{"formula": "o-HfO2", "sg": "Pca21", "case": "uniaxially strained by -1% along [010]", "experiment": "unstrained HfO2 (monoclinic, P21/c): smallest direct gap = 5.61 eV (powder, 300 K, diffuse reflectance)", "xc": "mBJ", "calculated direct band gap [eV]": 6.225}